Computed values

We ran PET-OMAD-S (machine-learned potential) on Sn5Si2C in P3m1, trigonal (at 4 GPa) and found that its volume is 24.1 Å³ per atom.
We ran BEEF-vdW on Y4PAsBi2 in P2/m and found that its volume is 27.6 Å³ per atom.
We ran HSE06 on Al2Se5 in I4/m and found that its volume is 25.1 Å³ per atom.
We ran r2SCAN on L12 MnNi3 in Pm-3m, cubic (-2% axial strain in the [001] direction) and found that its volume is 11.1 Å³ per atom. In experiments on unstrained MnNi3 (Pm-3m), the volume is 11.60 Å³/atom (diffraction).
When MgAg2SiS4 in P-42m, tetragonal is calculated with AM05, the volume is 21.5 Å³ per atom.
When K2SnHfTe3Se in Pm, monoclinic is calculated with PBEsol, the volume is 31.9 Å³ per atom.
When Na3Ag2AuF6 in C2/m (-1.6% biaxial strain in the (001) plane) is calculated with SevenNet-0 (machine-learned potential), the volume is 16.0 Å³ per atom.
When tetragonal barium metatitanate (-1.6% (110) biaxial strain) is calculated with SOGGA, the volume is 12.3 Å³ per atom. In experiments on unstrained BaTiO3 (P4mm), the volume is 12.86 Å³/atom (diffraction).